* monoclinic Sn2HfGeSi2N8 [No. 6], neutral vacancy on the N sublattice (site 1 of 8), supercell size: 28 atoms, reference: pure elements: MACE-MPA-0 (machine-learned potential) formation enthalpy 0.95 eV
* orthorhombic ordered Hf0.5Ti0.5S2 [No. 65], vanadium at the Hf position, 1 in every 4 substituted: HSE06 cell spin magnetic moment 1 μB, maximum local spin moment 1.203 μB
* monoclinic ordered Cd0.5Zn0.5Br2 [No. 12], two-dimensional (2D) nanosheet, 1 layer thick: PBE+D3(BJ) ionization energy 7.07 eV
* NbMoS2Se2 [P3m1], neutral Se vacancy (next to 3 Mo), 24-atom cell, from the pure elements: PBE+D3(BJ) formation enthalpy 3.27 eV
* Janus SnSSe, two-dimensional (2D) nanosheet, 3-layer: LDA (remark: doubtful) electron affinity χ 5.80 eV
* rhombohedral Ba2N [No. 166]: AM05 computed energy gap 0.00 eV; vs lab value: band gap 0 eV (metallic, no gap)
* orthorhombic InSb [No. 59]: PBEsol electronic density of states near the Fermi level (within about 0.2 eV) 0.382 states/eV per atom, ⟨vF⟩ 12.09 10⁵ m/s
* Si: PBEsol G_Hill 61.21 GPa, E_VRH 150.8 GPa, elastic tensor component C11 156.2 GPa, elastic tensor component C12 62.34 GPa, elastic tensor component C44 73.15 GPa, polycrystalline Poisson's ratio ν (Hill average) 0.232; vs lab value: shear modulus 64.1 GPa, Young's modulus 160 GPa (diamond), C11 166 GPa (diamond, ultrasonic wave propagation), C12 63.9 GPa (diamond cubic, single crystal, 300 K, picosecond acoustics phonon imaging), C44 79.6 GPa (single crystal, 298 K, adiabatic), Poisson's ratio 0.22 (298 K)
* antifluorite Mg2Ge [No. 225]: HSE06 computed largest eigenvalue gap in the neighborhood of the Fermi level 0.528 eV, computed ε(lowest unoccupied) − ε(highest occupied) 0.528 eV; vs lab value: band gap 0.54 eV (antifluorite, 298 K, indirect)
* Mo3SeS2Te3, two-dimensional (2D) nanosheet: PBEsol (remark: doubtful) electron affinity χ 4.10 eV
* tetragonal CuGaS2 [No. 123], neutral antisite S on the Cu sublattice, supercell size: 32 atoms, reference: pure elements: r2SCAN formation enthalpy 1.96 eV
* HfZrSiGeO8 [I-4m2]: MACE-MPA-0 (machine-learned potential) Debye temperature (elastic) 555.3 K
* orthorhombic LiGaO2 [No. 33], (010) surface plane, 9.6 Å thick film: SCAN (remark: doubtful: it includes the strain energy of another functional's geometry) γ_surf 1.50 J m-2
* trigonal SnPtS2Se2 [No. 156], neutral antisite Se on the Pt sublattice, supercell size: 24 atoms, reference: pure elements: PBE+D3(BJ) formation enthalpy 1.64 eV
* monoclinic TiMoAl6 [No. 12]: rev-vdW-DF2 electronic density of states near the Fermi level (within about 0.4 eV) 0.304 states/eV per atom
* Ti2CN [R-3m], (10-10) surface, 3.5 Å film: r2SCAN electron work function 3.14 eV